Computed values

According to vdW-DF2, schreibersite (triiron phosphide) has a unit-cell edge length a of 9.293 angstrom and a c lattice constant of 4.472 angstrom. Experiment gives Fe3P (I-4) a = 9.107, c = 4.46 Å (tetragonal).
At the AM05 level, aluminium oxide hydroxide (Pmn2_1, No. 31) shows a unit-cell edge length a of 2.842 angstrom, a b-axis length of 4.198 angstrom and a c lattice constant of 4.714 angstrom. In the lab, AlO(OH) (Pmn21) shows a = 2.832, b = 4.224, c = 4.713 Å (diffraction, on the paper's own axes).
According to RPBE, nickelous sulfate (Cmcm, No. 63) has a unit-cell edge length a of 5.262 angstrom, a b-axis length of 8.092 angstrom and a c lattice constant of 6.603 angstrom. When NiSO4 (Cmcm) is measured, a = 5.155, b = 7.842, c = 6.338 Å (diffraction, on the paper's own axes).
According to hybrid DFT (HSE06), alpha-cobaltous iodide has a unit-cell edge length a of 4.063 angstrom and a c lattice constant of 7.411 angstrom. When it is measured, a = 3.96, c = 6.65 Å (CdI2 type).
At the DFT-PBEsol level, cuprous hydride (P6_3mc, No. 186) shows a unit-cell edge length a of 2.816 angstrom and a c lattice constant of 4.484 angstrom. In the lab, it shows a = 2.893, c = 4.614 Å (wurtzite).
At the PBE0 level, holmium(III) nitride (Fm-3m, No. 225) shows a unit-cell edge length a of 4.850 angstrom. When HoN (Fm-3m) is measured, a = 4.874 Å (NaCl type).
According to DFT (LDA), vacancy-ordered double perovskite cesium hexabromostannate(IV) (Fm-3m, No. 225) has a unit-cell edge length a of 10.492 angstrom. When Cs2SnBr6 (Fm-3m) is measured, a = 10.79 Å (J1_1 (K2PtCl6 type), diffraction).
At the vdW-DF2 level, Ti2InC MAX phase shows a unit-cell edge length a of 3.211 angstrom and a c lattice constant of 14.411 angstrom. In experiments on it, a = 3.13, c = 14.06 Å (MAX phase).
At the r²SCANh level, alpha-MgH2 (P42/mnm) shows a unit-cell edge length a of 4.478 angstrom and a c lattice constant of 2.994 angstrom. As measured, it has a = 4.518, c = 3.021 Å (rutile, powder, synchrotron XRD).
According to r²SCAN0, Heusler Ni2HfAl has a unit-cell edge length a of 6.021 angstrom. In experiments on Ni2HfAl (Fm-3m), a = 6.08 Å.
At the PBE0 level, BaHgSe2 (Pmc2_1, No. 26) shows a unit-cell edge length a of 4.398 angstrom, a b-axis length of 15.059 angstrom and a c lattice constant of 7.690 angstrom. When BaHgSe2 (Pmc21) is measured, a = 4.358, b = 14.881, c = 7.59 Å (153 K, diffraction, on the paper's own axes).
According to r²SCAN+D3, Rb2AgVS4 (Fddd, No. 70) has a unit-cell edge length a of 5.785 angstrom, a b-axis length of 13.273 angstrom and a c lattice constant of 22.878 angstrom. As measured, Rb2AgVS4 (Fddd) has a = 5.82, b = 13.359, c = 23.184 Å (diffraction, on the paper's own axes).
At the MS2 level, NaAlGe (P4/nmm, No. 129) shows a unit-cell edge length a of 4.137 angstrom and a c lattice constant of 7.353 angstrom. Measurements on it find a = 4.163, c = 7.415 Å (anti-PbFCl type, single crystal, single-crystal XRD).
At the BLYP level, antifluorite dilithium selenide shows a unit-cell edge length a of 6.074 angstrom. Measurements on Li2Se (Fm-3m) find a = 6.01 Å (cF12).
According to r²SCANh, SmRh2 (Fd-3m) has a unit-cell edge length a of 7.532 angstrom. In experiments on it, a = 7.505 Å (diffraction).
At the PBE0 level, MnGa4 (Im-3m, No. 229) shows a unit-cell edge length a of 5.641 angstrom. In experiments on it, a = 5.596 Å (cubic PtHg4 type, 300 K, powder X-ray diffraction).